Task: estimate the r2SCANh result for InN (F-43m) (at 2.5 GPa).
Answer: atomic volume 15.2 Å³/atom
Experiment gives InN (P63mc) at ambient pressure a volume of 15.39 Å³/atom (diffraction).

Task: estimate the GGA-PBEsol result for LiAu3 (P4/mmm, No. 123).
Answer: c-axis resistivity scaling figure of merit (ρ0λ) 12.33 10⁻¹⁶ Ω m²

Q: What does r2SCAN+rVV10 give for SrH2S2 (P-3m1)?
A: The ΔEf is -1.10 eV/atom.

Q: What does r²SCAN give for Ca2PbS3 (P-3m1)?
A: The ΔEf is -1.85 eV/atom.

Q: What does r²SCAN give for ZnPtSr2 (Amm2, No. 38)?
A: The N(E) within ~0.2 eV of EF is 0.522 states/eV per atom, the mean magnitude of the group velocity on the Fermi surface is 4.963 10⁵ m/s, the Drude ħω_p (rms average over x, y and z) is 3.750 eV, the orientationally averaged ρλ figure of merit is 20.95 10⁻¹⁶ Ω m² and the ΔE relative to R3m is 16.49 meV per atom.

Q: What does OFR2 give for Nb2ZrHfGe2 (I4mm, No. 107)?
A: The N(E) within ~0.2 eV of EF is 0.482 states/eV per atom.

Task: estimate the HISS result for MoSiGe (P3212, No. 153).
Answer: theoretical VBM–CBM gap 0.63 eV

Q: What does r²SCAN give for Cd2SrBa2 (P-3m1, No. 164)?
A: The atomic volume is 42.6 Å³/atom.

Q: What does r²SCAN give for TlIn2H3F6 (C2/m)?
A: The me* is 0.57 m₀.

Q: What does r²SCAN give for Zn2MgBeTe4 (P-42m, No. 111)?
A: The average high-frequency dielectric constant is 6.839, the mean long-wavelength refractive index is 2.615 and the birefringence Δn (ne − no) is -0.002.

Task: estimate the mBEEF result for AlV3 (Pm-3n, No. 223) (remark: doubtful).
Answer: magnetization M 0.47 μB/atom

Task: estimate the r2SCANh result for HgCd4STe4 (R3m).
Answer: theoretical VBM–CBM gap 0.77 eV

Q: What does optB88-vdW give for Ga2Mn2S5 (P-3m1, No. 164) (remark: not the ground state)?
A: The spin polarisation of the electronic states near the Fermi level is 17.31 % and the largest atomic spin magnetic moment is 4.344 μ_B.

Q: What does EV93 give for PbF4 (Fdd2) (on the lattice of ZrF4)?
A: The theoretical VBM–CBM gap is 1.99 eV.

Task: estimate the HSE result for Sn2YN3 (I4/mmm, No. 139).
Answer: atomic volume 14.3 Å³/atom

Q: What does r²SCAN give for Ta2ZrNbSi2 (Fmm2, No. 42) (lattice fixed to that of HfZrTa2Si2)?
A: The electrical resistivity at 300 K is 39.6 uOhm cm.

Q: What does HSE06+BSE give for TlAg2PO4 (I-42m, No. 121)?
A: The n_BSE(589 nm) is 2.200.

Q: What does HISS give for Sn2Ni2ScLa (P-3m1, No. 164) (shear strain of +0.75% between the [11-20] and [0001] directions)?
A: The N(E) within ~0.2 eV of EF is 0.296 states/eV per atom, the energy relative to the unstrained structure is 0.180 meV per atom and the τ is 0.377 GPa.

Task: estimate the PET-MAD-S 1.6 (machine-learned potential) result for rutile-type ZrO2 (under biaxial strain of +1% in the (001) plane).
Answer: atomic volume 13.0 Å³/atom
As measured, unstrained ZrO2 (P21/c) has a volume of 11.70 Å³/atom (diffraction).

Q: What does GGA-PBEsol give for ordered MgS0.6Se0.4 (Cm, No. 8) (under biaxial strain of +2.4% in the (001) plane)?
A: The static dielectric constant κ is 7.2.

Q: What does GGA-PBEsol give for CsRbSb2F8 (C2) (remark: without LO-TO splitting)?
A: The ω_max(Γ) is 545 cm^-1.

Task: estimate the HSE result for Zr4Lu (I4/m, No. 87).
Answer: single-crystal elastic constant C33 109.0 GPa, single-crystal elastic constant C44 49.68 GPa, isotropic Poisson ratio (VRH) 0.312, vL (polycrystal) 4.034 km s⁻¹, transverse acoustic velocity vT in polycrystalline form 2.108 km s⁻¹ and θD from the mean sound velocity 241.9 K

Task: estimate the SevenNet-0 (machine-learned potential) result for InY2Ge (Amm2, No. 38).
Answer: atomic volume 25.8 Å³/atom

Task: estimate the GGA-PBEsol result for Cs2La2SSe3 (P3m1).
Answer: me* 0.59 m₀